First-principles data

BaSn (Cmcm), (100) surface, 10.7 Å film by PET-OMat-S (machine-learned potential) → surface energy 0.5 J m-2
graphite (C) (P63/mmc), sheet, 3 layers by r²SCAN → E_vac − E_F 4.3 eV [experiment: C (graphene monolayer, P63/mmc): work function 4.4 eV (monolayer, UPS)]
RbGaF4 (I-4m2), (100) surface, 14.8 Å film by GGA-PBE → CBM depth below vacuum 3.6 eV
Pt2Co2Ga3Al3 (Pm) by GGA-PBE → crystallographic density D_x 8.751 g/cc, ⟨d_NN⟩ 2.474 Å, unit-cell edge length a 5.102 Å, unit-cell edge length b 4.137 Å, lattice parameter c 7.175 Å, ∠(a, c) of the conventional cell 90.03 deg
alpha-Bi2Se3, sheet, layer count 3 by PBE0@PBE → calculated smallest direct gap 1.415 eV [experiment: Bi2Se3 (tetradymite-type layered, R-3m): optical gap 0.58 eV (few layers, film, 4 layers, optical absorption)]
Zn2PI (R3m), sheet, 1 layer by rev-vdW-DF2 → directional harmonic mean hole mass ⟨1/m_h*⟩⁻¹ 0.173 m₀
rhombohedral ordered AlP0.5As0.5 (R3m, no. 160), (11-20) slab, d_slab = 7.9 Å by GGA-PBE → ionization energy 5.7 eV
hexagonal Ni3Sn, (10-10) slab, d_slab = 9.1 Å by SevenNet-0 (machine-learned potential) → surface energy 1.1 J m-2